According to hybrid DFT (HSE06), tetragonal MgYSc₄ (space group No. 123) has a DOS within ~0.2 eV of EF of 1.120 states/eV per atom.
According to DFT-PBEsol, substitutional tin on the indium site (site 2 of 3) in orthorhombic PtIn₅ (space group No. 69) (1 in 20) has a DOS within ~0.4 eV of EF of 0.288 states/eV per atom.
At the r2SCAN+rVV10+SOC level, an isolated sheet of rhombohedral SnAsTe₃ (space group No. 160) (2 layers) shows a vacuum work function of 4.9 eV.
At the PET-OMAD-S (machine-learned potential) level, the (110) surface plane of monoclinic BaZrWN₄ (space group No. 11) (8.0 Å film) (remark: doubtful: the cells may differ in a second way, such as a distortion that only some of them made, so their differences needn't come from the stated change) shows an E_surf of 0.9 J m-2.
At the DFT (LDA) level, triclinic Sc₇SnO₁₂ (space group No. 1) (close pair) shows a calculated width of the largest electronic gap close to EF of 1.996 eV and a calculated HOMO-LUMO gap of 1.589 eV.
At the HSE06+D3 level, an isolated sheet of rhombohedral AlCl₃ (space group No. 148) (2 layers) shows an electron affinity χ of 1.8 eV.
According to DSH, substitutional barium on the lanthanum site in tetragonal SrLa₂S₂F₄ (space group No. 139) (1 in 10) has a calculated width of the largest electronic gap close to EF of 2.564 eV and a maximum atom-resolved spin moment of 0.087 μB.
At the PBEsol+DMFT level, Mn4AuSiC2 (space group P-6m2) shows a largest lasting magnetic moment of any d shell in the paramagnetic regime of 2.351 μB and a largest equal-time local magnetic moment of any d shell of 2.839 μB.
At the DFT-PBEsol level, Sr2SiF8 (space group C2/m) shows a lowest ω_opt(Γ) (< 0 if imaginary) of 78.79 cm-1.
According to PET-MAD-S 1.6 (machine-learned potential), tetragonal K₂ZnF₄ (space group No. 139) has a ΔEf of -2.9 eV atom⁻¹.
At the DD-RSH-CAM level, substitutional silver on the germanium site in phenacite-type Ge₃N₄ (8.33% Ag) shows a calculated HOMO-LUMO gap of 2.294 eV, a net spin magnetization integrated over the cell of 1 μB and a maximum atom-resolved spin moment of 0.672 μB.
According to DFT (r2SCAN), hexagonal ZrNi₃Ge₂ (space group No. 194) has a ΔEf of -0.5 eV atom⁻¹.
According to DFT-PBEsol, neutral antisite niobium on the zirconium sublattice (site 1 of 3) in trigonal Zr₃NbAl₂C₂ (space group No. 156) (32-atom cell) has a DOS within ~0.4 eV of EF of 0.403 states/eV per atom.
According to HSE12s, the (110) surface plane of tetragonal Mg₃BN₃ (space group No. 123) (6.5 Å film) (remark: doubtful: it includes the strain energy of another functional's geometry) has an E_surf of 0.8 J m-2.
At the PET-MAD-S 1.6 (machine-learned potential) level, a neutral Ru-on-Ge antisite in YRu2GeC (space group Cmcm) (30-atom cell, from the pure elements) shows an E_f of 1.7 eV.
At the r2SCAN+rVV10 level, the (110) surface plane of cubic TiNiCuAl (space group No. 216) (6.2 Å film) shows a vacuum work function of 4.4 eV.
According to DFT (LDA), neutral fluorine at an interstitial site in λ-MnO₂ (24-atom cell) (remark: not the ground state) has a net spin magnetization integrated over the cell of 23 μB and a maximum atom-resolved spin moment of 3.020 μB.
According to DFT (LDA), Si substituting for Hg in beta-HgS (space group F-43m) (1 in 27) (remark: doubtful: it includes the strain energy of another functional's geometry) has a substitution energy E_sub of 0.0 eV.
According to DFT-PBEsol, substitutional gold on the zinc site in wurtz-kesterite Li₂ZnSnS₄ (12.5% Au) has a calculated width of the largest electronic gap close to EF of 1.530 eV and a calculated HOMO-LUMO gap of 0.213 eV. Experiment gives undoped Li2ZnSnS4 (Pc) a band gap of 2.87 eV (powder, diffuse reflectance).
At the optB88-vdW level, an isolated sheet of monoclinic ordered HfS₁.₅Se₀.₅ (space group No. 6) (1 layer) shows a hole eff. mass (directional harmonic avg.) of 0.234 mₑ.
At the TPSSh level, substitutional strontium on the cesium site (site 2 of 3) in tetragonal ordered Cs₁.₅K₀.₅S (space group No. 115) (1 in 12) shows a calculated width of the largest electronic gap close to EF of 1.975 eV, a net spin magnetization integrated over the cell of 1 μB and a maximum atom-resolved spin moment of 0.010 μB.
At the PBEsol+SOC level, a slab cut parallel to the (001) plane of ordered LaP₀.₈As₀.₂ (about 11 Å thick ({110} on the underlying cubic axes), with Sc for the outermost La) shows a vacuum work function of 4.4 eV.
At the hybrid DFT (HSE06) level, cubic NiSeS (space group No. 198) shows a calculated bandgap of 0.0 eV.
At the DFT (LDA) level, monoclinic Ta₂PdS₆ (space group No. 12) shows a DOS within ~0.4 eV of EF of 0.142 states/eV per atom.
According to hybrid DFT (HSE06), an isolated sheet of Y₂GeCl₂ has an ionization energy of 4.5 eV.
According to HSE06+D3(BJ), Bi substituting for Sb (site 2 of 2) in AuSb4Te7 (space group P-3m1) (1 in 12) has a substitution energy E_sub of -0.3 eV.
According to DFT-PBEsol, monoclinic NiGeP₃ (space group No. 9) has a volume per atom of 16 Å^3/atom.
According to HSE12, the (110) surface plane of tetragonal Cr₂Co (space group No. 139) (8.5 Å film) (remark: doubtful: it includes the strain energy of another functional's geometry) has an E_surf of 3.7 J m-2.
According to r2SCAN+rVV10, the (110) surface of PtNiSb4 (space group P2/m) (12.6 Å film) has a calculated bandgap of 0.0 eV.
According to SCAN+rVV10, Fe11Si5 (space group Pm-3m) has a DOS within ~0.4 eV of EF of 0.667 states/eV per atom, a degree of spin polarisation around EF of 40.88 % and a maximum atom-resolved spin moment of 2.869 μB.
According to hybrid DFT (HSE06), rhombohedral Sr₂La₂CoTe₂O₁₂ (space group No. 148) has a bulk modulus K of 110 GPa.
According to r2SCAN+SOC, substitutional germanium on the aluminum site in hexagonal HfCu₂Al (space group No. 194) (1 in 8) has a substitution energy E_sub of 0.3 eV.